{"compound": "hexagonal Ag6InSn", "space_group": "#187", "method": "GAM", "volume [Å³/atom]": 20.2}
{"compound": "tetragonal Cu2InAlSe4", "space_group": "#82", "method": "PET-OMAD-S (machine-learned potential)", "elastic constant C44 [GPa]": 32.73, "Poisson's ratio (Hill average)": 0.343, "longitudinal speed of sound in a polycrystal [km/s]": 4.209, "transverse speed of sound in a polycrystal [km/s]": 2.060, "elastic Debye temperature [K]": 243.4}
{"compound": "monoclinic Lu4N2O3", "space_group": "#12", "method": "PBE0", "calculated band gap [eV]": 3.85}
{"compound": "tetragonal BaScPt2Zn", "space_group": "#119", "method": "DFT (PBEsol)", "elastic constant C33 [GPa]": 130.0, "elastic constant C44 [GPa]": 24.05, "Drude plasma energy (mean over directions) [eV]": 3.427, "Drude plasma energy (in the basal plane) [eV]": 3.204, "Drude plasma energy (along c) [eV]": 3.834, "resistivity times mean free path, ρλ (mean over directions) [10⁻¹⁶ Ω m²]": 19.19}
{"compound": "orthorhombic RhPtZnGa", "space_group": "#47", "method": "DFT (PBEsol)", "bulk modulus [GPa]": 207}
{"compound": "hexagonal La2O3", "space_group": "#164", "system": "-1.5% uniaxial strain along [11-20]", "method": "MS1", "volume [Å³/atom]": 16.4, "experimental value": "unstrained La2O3 (Ia-3): volume = 18.62 Å³/atom (diffraction)"}
{"compound": "rhombohedral ordered HgSe0.4Te0.6", "space_group": "#160", "system": "+1.5% uniaxial strain along [1-100], other dimensions held", "method": "Stillinger-Weber (force field)", "lowest optical phonon at the zone centre (negative if imaginary) [cm⁻¹]": 22.57}
{"compound": "hexagonal TiNbGeC", "space_group": "#186", "method": "DFT (r2SCAN)", "energy of formation [eV/atom]": -0.77}
{"compound": "rhombohedral ScBiS3", "space_group": "#161", "system": "-0.8% uniaxial strain along [1-100]", "method": "r2SCANh", "calculated smallest direct gap [eV]": 2.468, "energy relative to the unstrained cell [meV/atom]": 0.297, "uniaxial stress, positive in tension [GPa]": -0.505}
{"compound": "orthorhombic TaNbSb2O10", "space_group": "#38", "method": "N12", "mean electron mass [m_e]": 1.04}
{"compound": "monoclinic Al3InNP2As", "space_group": "#6", "method": "DFT (PBEsol)", "calculated band gap [eV]": 0.00}
{"compound": "tetragonal BeCu2Cl4", "space_group": "#121", "system": "at 4 GPa", "method": "hybrid DFT (HSE06)", "remark": "without LO-TO splitting", "top optical phonon [cm-1]": 574}